DFT results

Li2SnGa2As (P3m1); PET-OMAD-S (machine-learned potential); elastic modulus C11: 50.57 GPa; elastic modulus C12: 75.52 GPa; elastic modulus C13: 22.23 GPa; elastic modulus C33: 58.79 GPa; elastic modulus C44: 20.04 GPa
Zn5S4Te (I-4m2); PET-MAD-S 1.6 (machine-learned potential); average volume per atom: 21.2 Å³ per atom
Mo3ReS8 (Imm2), -1.2% uniaxial strain along [100]; GFN1-xTB (tight binding) (remark: doubtful: it relaxed to a cell whose proportions differ from the given one's by over 8%); average volume per atom: 17.6 Å³ per atom
NbTaMo2 (Fm-3m); GGA-PBEsol; average volume per atom: 16.3 Å³ per atom
In2Ga3P5 (I-4m2); GGA-PBEsol; orientationally averaged effective hole mass (harmonic average): 0.163 m_0
WReSSe3 (P3m1); PBE+D3(BJ); average volume per atom: 19.1 Å³ per atom
GeSnS2Se2, sheet, -1.2% biaxial strain in its plane; GGA-PBEsol; electron affinity (EA): 5.49 eV
Mn6ZnPbC2 (P4/mmm), on the lattice of Mn6ZnGaC2; WC; density of states within about 0.2 eV of the Fermi energy: 0.737 states/eV per atom; spin polarization P close to the Fermi level: -34.28 %; largest atomic spin magnetic moment: 1.343 μ_B
NbW3Se8 (Imm2), +4.5% shear strain between [001] and [010]; DFT-LDA; calculated energy gap: 0.00 eV
AlIr (R-3m); SCAN; density of states within about 0.2 eV of the Fermi energy: 0.488 states/eV per atom; mean Fermi speed: 7.428 10⁵ m/s
Sr2MoCrO6 (P4/mmm), +2% biaxial strain in the (001) plane; DFT-LDA (remark: not the ground state); density of states within about 0.2 eV of the Fermi energy: 0.378 states/eV per atom; spin polarization P close to the Fermi level: 26.44 %; largest atomic spin magnetic moment: 2.103 μ_B; average in-plane stress (tensile positive): 7.375 GPa
GeSiO4 (C2221), +2% uniaxial strain along [001]; GGA-PBEsol; orientationally averaged effective hole mass (harmonic average): 2.610 m_0; E_strain: 0.420 meV per atom; uniaxial normal stress (compression negative): 0.854 GPa
KMgSb (P4/nmm), -3% biaxial strain in the (001) plane, other dimensions held; DFT-LDA; E_strain: 12.89 meV per atom; average in-plane stress (tensile positive): -2.472 GPa
GeSb2Te4 (I-4m2); GGA-PBEsol; density: 6.377 g/cc; mean nearest-neighbor separation: 2.969 Å; a-axis length: 6.017 Å; c-axis length: 11.89 Å; average nearest-neighbor distance at the 6-coordinate Sb site: 3.019 Å; vs observed: GeSb2Te4 (stable, layered, R-3m): density = 6.467 g/cm³ (calculated from lattice parameters)
Rb3CsCl3I (Pm-3m), -1% uniaxial strain along [110]; DFT-LDA; orientationally averaged effective hole mass (harmonic average): 1.053 m_0; E_strain: 0.158 meV per atom; uniaxial normal stress (compression negative): -0.138 GPa
In (I4/mmm); GGA-PBE; elastic modulus C44: 9.42 GPa; vs observed: C44 = 6.55 GPa (single crystal, 293 K)
Cu (Fm-3m); TPSS; average volume per atom: 11.4 Å³ per atom; vs observed: volume = 11.60 Å³/atom (diffraction)
GeZn6O7 (C2/m); MACE-MPA-0 (machine-learned potential); Hill-averaged shear modulus G_H: 52.37 GPa; isotropic Young's modulus in the Voigt–Reuss–Hill (VRH) scheme: 140.5 GPa; Poisson's ratio (Voigt–Reuss–Hill average): 0.341; polycrystalline longitudinal sound velocity: 5.821 km/s; transverse acoustic velocity v_T in polycrystalline form: 2.858 km/s; θ_D from elastic constants: 434.0 K
SmCoAl (Pnma); GGA-PBE; average volume per atom: 18.6 Å³ per atom
Hg3S2Te (I4/mmm); DFT-LDA; average volume per atom: 22.1 Å³ per atom
LiGaS2 (P21); GGA-PBEsol; min. Ga–1NN distance: 2.204 Å; maximum first-shell Ga–neighbour separation r_max: 2.392 Å
Pb2HfTiO6 (P4/mmm); TPSS (remark: doubtful); orientationally averaged effective hole mass (harmonic average): 0.452 m_0
B3N2P (Imm2), +3% shear strain between [001] and [100]; PBE+D3; E_strain: 5.957 meV per atom; shearing stress (τ): 8.232 GPa
Mn2S3 (R-3c); AM05; density of states within about 0.2 eV of the Fermi energy: 0.580 states/eV per atom; largest atomic spin magnetic moment: 2.139 μ_B
RbCuMgF4 (P4/mmm); SevenNet-0 (machine-learned potential); average volume per atom: 16.7 Å³ per atom
Li2AgGe (Fm-3m); GGA-PBEsol; elastic modulus C44: 53.02 GPa; Poisson's ratio (Voigt–Reuss–Hill average): 0.346
Cd2SSe (Cm); Stillinger-Weber (force field); average volume per atom: 26.2 Å³ per atom
Ag3CdNiSe4 (P-43m); GGA-PBE; average volume per atom: 25.4 Å³ per atom
Ta3Nb3C2As4 (P-3m1); GGA-PBEsol; density: 10.48 g/cc; mean nearest-neighbor separation: 2.452 Å; a-axis length: 3.223 Å; c-axis length: 20.16 Å; average nearest-neighbor distance at the 6-coordinate As site: 2.679 Å
NiO (R-3m); PBE+U; largest atomic spin magnetic moment: 1.750 μ_B; vs observed: ordered moment = 1.8 μB (NaCl type, rhombohedrally distorted, for Ni)
AgGaO2 (P4/mmm); vdW-DF-C09; density of states within about 0.2 eV of the Fermi energy: 0.261 states/eV per atom; mean Fermi speed: 2.127 10⁵ m/s
SrMnCO2 (Pmmm); GGA-PBEsol; calculated energy gap: 0.00 eV